When Y2Ni9Ga intermetallic (#65) is calculated with DFT (r2SCAN), the n(Ga 4p) per atom summed over filled states is 2.6 and the occupied Ga 4p band centre relative to E_F is -3.66 eV.

When the cesium uranium molybdenum oxide Cs2U3MoO12 (#166) is calculated with r2SCAN+U, the U local moment is 0.09 μB and the Mo local moment is 1.04 μB.

We ran DFT (r2SCAN) on the gold rhodium selenide AuRh5Se8 (#216) and found that its n(Au 5d) per atom summed over filled states is 9.5, its occupied Au 5d band centre relative to E_F is -4.38 eV, its n(Rh 4d) per atom summed over filled states is 8.0, its occupied Rh 4d band centre relative to E_F is -2.73 eV, its n(Se 4p) per atom summed over filled states is 4.3 and its occupied Se 4p band centre relative to E_F is -4.05 eV.

When the titanium niobium sulfide TiNbS4 (#10) is calculated with r2SCAN+rVV10, the ⟨V_Bader⟩(Ti) is 8.8 Å³, the ⟨V_Bader⟩(Nb) is 11.9 Å³ and the ⟨V_Bader⟩(S) is 24.6 Å³.

When BiSCl (#62) is calculated with hybrid DFT (HSE06), the calculated E_gap is 2.58 eV. In the lab, it shows a band gap of 1.9 eV (powder).

We ran r2SCAN + SOC on Zr6CoZn intermetallic (#139) and found that its orbital magnetic moment of cobalt with spins along c is 0.059 μB and its Co orbital magnetic moment (spin quantization axis along a) is 0.061 μB.

We ran r2SCAN+rVV10 on Sr2GeSb2 (#14) and found that its average volume per atom is 32.2 Å3/atom.

We ran GW (G0W0 from r2SCAN) on LiNb3O8 (P21/c) and found that its calculated lowest direct bandgap is 4.87 eV, its renormalisation factor Z at the valence-band maximum is 0.74, its QP weight at the CBM is 0.78, its calculated band gap with SOC is 4.83 eV and its calculated smallest same-k valence-to-conduction gap with SOC is 4.86 eV. When LiNb3O8 (P21/c) is measured, the band gap is 3.71 eV (powder, diffuse reflectance).

We ran DFT (r2SCAN) on Th2CuC2 (I4/mmm) and found that its occupied C 2p band centre relative to E_F is -2.39 eV.

When C6H8Cu2Mo3N6O10 (#2) is calculated with r2SCAN+rVV10, the ratio of bulk modulus to shear modulus is 2.61, the v_l is 3.75 km s⁻¹, the transverse wave speed c_T is 1.89 km s⁻¹, the average sound velocity is 2.12 km s⁻¹, the T_Debye is 283 K and the minimum phonon thermal conductivity is 0.84 W/(m·K).

When AlCu2Se2S (#9) is calculated with DFT (r2SCAN), the Cu 3d contribution to N(E_F) in states per eV per Cu atom is 0.71, the Al 3p contribution to N(E_F) in states per eV per Al atom is 0.050, the Se 4p contribution to N(E_F) in states per eV per Se atom is 0.61 and the S 3p contribution to N(E_F) in states per eV per S atom is 0.57.

We ran DFT (r2SCAN) on HfNb5Mo4 intermetallic (#123) and found that its Re(ε) at 633 nm is -2.2 and its imaginary part of the dielectric function at 633 nm is 26.